1. NbMo3 (space group Cmmm): AM05 DOS near E_F (about ±0.2 eV) 0.497 states/eV per atom, mean Fermi speed 7.181 10⁵ m/s
2. Pt2Si (space group I4/mmm), at 3 GPa: RPBE DOS near E_F (about ±0.2 eV) 0.254 states/eV per atom, mean Fermi speed 10.40 10⁵ m/s
3. NiAs-type SnCu, -1.2% biaxial strain in the (0001) plane: PBE+D3(BJ)+SOC DOS near E_F (about ±0.2 eV) 0.313 states/eV per atom, mean Fermi speed 11.07 10⁵ m/s, energy difference ΔE with respect to the unstrained lattice 3.307 meV per atom, mean in-plane normal stress in the tension-positive convention -2.310 GPa
4. Hf2VN3 (space group P-3m1), on the lattice of Hf2ZrN3: PBEsol DOS near E_F (about ±0.2 eV) 0.530 states/eV per atom, intraband plasma frequency ω_p (isotropic average) 5.454 eV, free-carrier plasma energy in the ab plane 5.565 eV, Drude ħω_p (c-axis component) 5.224 eV, mean ρ_0 × λ over crystal directions 8.837 10⁻¹⁶ Ω m², in-plane ρ_0 × λ (⊥ c) 7.957 10⁻¹⁶ Ω m²
5. HfTaNbN3 (space group I4mm): PBE DOS near E_F (about ±0.2 eV) 0.358 states/eV per atom
6. NiCuGa (space group P3m1): RPBE DOS near E_F (about ±0.2 eV) 0.550 states/eV per atom, mean Fermi speed 4.845 10⁵ m/s
7. NbWMoNi (space group F-43m): PBE DOS near E_F (about ±0.2 eV) 1.233 states/eV per atom, mean Fermi speed 2.571 10⁵ m/s
8. Nb2WCN2 (space group P-6m2): r²SCAN DOS near E_F (about ±0.2 eV) 0.233 states/eV per atom, intraband plasma frequency ω_p (isotropic average) 2.060 eV, free-carrier plasma energy in the ab plane 2.466 eV, Drude ħω_p (c-axis component) 0.752 eV, mean ρ_0 × λ over crystal directions 33.55 10⁻¹⁶ Ω m², in-plane ρ_0 × λ (⊥ c) 23.32 10⁻¹⁶ Ω m²
9. Na2Li (space group I4/mcm): PBEsol DOS near E_F (about ±0.2 eV) 0.491 states/eV per atom, intraband plasma frequency ω_p (isotropic average) 5.516 eV, free-carrier plasma energy in the ab plane 5.434 eV, Drude ħω_p (c-axis component) 5.675 eV, mean ρ_0 × λ over crystal directions 14.23 10⁻¹⁶ Ω m², in-plane ρ_0 × λ (⊥ c) 15.09 10⁻¹⁶ Ω m²
10. D03 Cu3Al: r²SCAN DOS near E_F (about ±0.2 eV) 0.258 states/eV per atom, mean Fermi speed 12.13 10⁵ m/s, intraband plasma frequency ω_p (isotropic average) 9.279 eV, mean ρ_0 × λ over crystal directions 7.112 10⁻¹⁶ Ω m²
11. ScB2 (space group P6/mmm), on the lattice of YB2: PBEsol DOS near E_F (about ±0.2 eV) 0.371 states/eV per atom, mean Fermi speed 5.527 10⁵ m/s, shear modulus (VRH average) 126.4 GPa, VRH-averaged elastic modulus E 259.9 GPa, elastic modulus C11 321.4 GPa, elastic modulus C12 7.60 GPa; vs measured: unstrained ScB2 (P6/mmm): Young's modulus 480 GPa (experiment quoted from Levchenko et al.)
12. AlB2-type YB2 (space group P6/mmm), -3.6% biaxial strain in the (0001) plane: PBEsol DOS near E_F (about ±0.2 eV) 0.390 states/eV per atom, mean Fermi speed 5.691 10⁵ m/s, intraband plasma frequency ω_p (isotropic average) 5.694 eV, free-carrier plasma energy in the ab plane 6.064 eV, Drude ħω_p (c-axis component) 4.869 eV, mean ρ_0 × λ over crystal directions 9.687 10⁻¹⁶ Ω m²
13. NbMo (space group Cmme): optB88-vdW DOS near E_F (about ±0.2 eV) 0.634 states/eV per atom, mean Fermi speed 6.685 10⁵ m/s
14. Nb2AlC MAX phase (space group P63/mmc), +3.6% uniaxial strain along [0001]: PBE DOS near E_F (about ±0.2 eV) 0.409 states/eV per atom, energy difference ΔE with respect to the unstrained lattice 12.90 meV per atom, uniaxial tensile stress (negative in compression) 8.105 GPa
15. fluorite-type LaH2 (space group Fm-3m), +2% biaxial strain in the (001) plane: r²SCAN DOS near E_F (about ±0.2 eV) 0.310 states/eV per atom, mean Fermi speed 5.256 10⁵ m/s, intraband plasma frequency ω_p (isotropic average) 3.921 eV, free-carrier plasma energy in the ab plane 3.850 eV, Drude ħω_p (c-axis component) 4.059 eV, mean ρ_0 × λ over crystal directions 17.54 10⁻¹⁶ Ω m²; vs measured: LaH2 (Fm-3m): plasma energy 3.88 eV (film, ellipsometry)
16. LaAgAl2 (space group P4/nmm): PBEsol DOS near E_F (about ±0.2 eV) 0.437 states/eV per atom
17. Nb4CN2 (space group I4/mmm): WC DOS near E_F (about ±0.2 eV) 0.474 states/eV per atom
18. LuPd3 (space group Pm-3m): PBEsol (remark: doubtful) DOS near E_F (about ±0.2 eV) 0.558 states/eV per atom, mean Fermi speed 4.076 10⁵ m/s
19. B2 ScRu, +1% biaxial strain in the (001) plane: PBE DOS near E_F (about ±0.2 eV) 0.960 states/eV per atom, mean Fermi speed 5.047 10⁵ m/s, energy difference ΔE with respect to the unstrained lattice 2.624 meV per atom, mean in-plane normal stress in the tension-positive convention 2.485 GPa
20. LaIrSi3 (space group I4mm), +1% biaxial strain in the (001) plane: PBE DOS near E_F (about ±0.2 eV) 0.340 states/eV per atom, energy difference ΔE with respect to the unstrained lattice 2.440 meV per atom, mean in-plane normal stress in the tension-positive convention 2.102 GPa
21. RuMo (space group R-3m): rSCAN DOS near E_F (about ±0.2 eV) 0.977 states/eV per atom, mean Fermi speed 5.823 10⁵ m/s
22. AlB2-type TaB2 (space group P6/mmm): r²SCAN DOS near E_F (about ±0.2 eV) 0.310 states/eV per atom, mean Fermi speed 9.251 10⁵ m/s
23. TiN: PBE DOS near E_F (about ±0.2 eV) 0.407 states/eV per atom, mean Fermi speed 7.265 10⁵ m/s
24. HfTi2C3 (space group I4/mmm): PBEsol DOS near E_F (about ±0.2 eV) 0.140 states/eV per atom, shear modulus (VRH average) 184.0 GPa, VRH-averaged elastic modulus E 444.7 GPa, elastic modulus C11 496.4 GPa, elastic modulus C12 150.4 GPa, elastic modulus C13 112.2 GPa